Calculated properties

Experiment gives CsBr (Pm-3m) a highest zone-centre phonon of 76.39 cm⁻¹ (measured phonon dispersion). We ran DFT-LDA on CsCl-type CsBr (space group Pm-3m) (remark: without LO-TO splitting) and found that its top zone-centre optical mode is 82 cm^-1.
When Ag2WO4 (Fd-3m) is measured, the highest zone-centre phonon is 912 cm⁻¹ (powder, micro-Raman). We ran PET-OMat, harmonic, on a structure that the potential relaxed and DFT didn't on Ag2WO4 (space group Pnn2) (remark: without LO-TO splitting) and found that its top zone-centre optical mode is 835 cm^-1.
When Li2IrO3 (C2/m) is measured, the highest zone-centre phonon is 640 cm⁻¹ (powder, micro-Raman). We ran LAK on honeycomb Li2IrO3 (remark: without LO-TO splitting) and found that its top zone-centre optical mode is 607 cm^-1.
When MoO3 (Pnma) is measured, the highest zone-centre phonon is 996 cm⁻¹ (298 K, b_u Mo-O1 stretch, infrared spectroscopy). We ran rev-vdW-DF2 on alpha-MoO3 (remark: without LO-TO splitting) and found that its top zone-centre optical mode is 1017 cm^-1.
We ran revPBE+D3 on LiV3O8 (space group P21/m) (remark: without LO-TO splitting) and found that its top zone-centre optical mode is 1036 cm^-1.
We ran optB88-vdW on Ta2AlC MAX phase (remark: without LO-TO splitting) and found that its top zone-centre optical mode is 652 cm^-1.
Measurements on ZrSiS (P4/nmm) find a highest zone-centre phonon of 347 cm⁻¹ (tetragonal PbFCl-type, single crystal, 300 K, Raman spectroscopy). We ran MS2 on ZrSiS (space group P4/nmm) (remark: without LO-TO splitting) and found that its top zone-centre optical mode is 348 cm^-1.
As measured, ZrS2 (P-3m1) has a highest zone-centre phonon of 334 cm⁻¹ (1T trigonal, 300 K, micro-Raman spectroscopy). When 1T-ZrS2 (space group P-3m1) is calculated with PET-OMat, harmonic, on a structure that the potential relaxed and DFT didn't (remark: without LO-TO splitting), the top zone-centre optical mode is 324 cm^-1.
When Cs2SnI6 (space group Fm-3m) is calculated with vdW-DF2 (remark: without LO-TO splitting), the top zone-centre optical mode is 126 cm^-1.
As measured, ZnSe (F-43m) has a highest zone-centre phonon of 205 cm⁻¹ (zinc blende, powder, 300 K, Raman scattering). When zinc-blende ZnSe (space group F-43m) is calculated with PBE+D3 (remark: without LO-TO splitting), the top zone-centre optical mode is 208 cm^-1.
Experiment gives BAs (F-43m) a highest zone-centre phonon of 698 cm⁻¹ (zinc blende, single crystal, 294 K, Raman spectroscopy). When cubic BAs is calculated with HSE06+D3 (remark: without LO-TO splitting), the top zone-centre optical mode is 739 cm^-1.
When CuCl (F-43m) is measured, the highest zone-centre phonon is 166 cm⁻¹ (4.2 K, inelastic neutron scattering). We ran r²SCAN+D3 on zinc-blende CuCl (space group F-43m) (remark: without LO-TO splitting) and found that its top zone-centre optical mode is 168 cm^-1.
In the lab, PbS (Fm-3m) shows a highest zone-centre phonon of 65 cm⁻¹ (at 300 K). When B1 PbS is calculated with DFT (PBE) (remark: without LO-TO splitting), the top zone-centre optical mode is 42 cm^-1.
In the lab, SiP2O7 (Pa-3) shows a highest zone-centre phonon of 1234 cm⁻¹ (cubic, polycrystal, Ag mode, Raman spectroscopy). When SiP2O7 (space group Pa-3) is calculated with r²SCAN+D3 (remark: without LO-TO splitting), the top zone-centre optical mode is 1368 cm^-1.
Measurements on ErPO4 (I41/amd) find a highest zone-centre phonon of 1058 cm⁻¹ (295 K, micro-Raman). We ran r²SCAN+rVV10 on ErPO4 (space group I41/amd) (remark: without LO-TO splitting) and found that its top zone-centre optical mode is 1071 cm^-1.
When CuS (hexagonal, P63/mmc) is measured, the highest zone-centre phonon is 474 cm⁻¹ (film, Raman spectroscopy). When hexagonal CuS is calculated with rVV10 (remark: without LO-TO splitting), the top zone-centre optical mode is 414 cm^-1.